Computed values

Within HSE, CaMg3O4 (Pm-3m, #221) is found to have a calculated bandgap energy of 5.3 eV.
rock-salt LuBi (Fm-3m) was studied in HSE, where its calculated bandgap energy equals 0.0 eV. In experiments on it, the band gap is 0 eV (metallic, no gap).
Ag2CdSe2SiTe2 (P1, #1) was studied in G0W0 with spin-orbit coupling, where its calculated bandgap energy equals 1.9 eV.
Within an optimally tuned hybrid with spin-orbit coupling, orthorhombic lithium gallium selenide is found to have a calculated bandgap energy of 3.9 eV. Experiment gives it a band gap of 3.3 eV (powder, diffuse reflectance).
Within r²SCAN, CuGe4Hf4 (Pnma, #62) is found to have a calculated bandgap energy of 0.0 eV.
Within r2SCAN+U, Ca2F6Mn (I4/mmm, #139) is found to have a calculated bandgap energy of 5.3 eV.
Bi2ZnTiO6 (Cm) was studied in HSE, where its calculated bandgap energy equals 2.6 eV.
In2S6Zn3 (P3m1, #156) was studied in HSE, where its calculated bandgap energy equals 0.8 eV. Measurements on it find an optical gap of 2.74 eV (extrapolated as for an indirect gap, at room temperature, by diffuse reflectance, on a powder).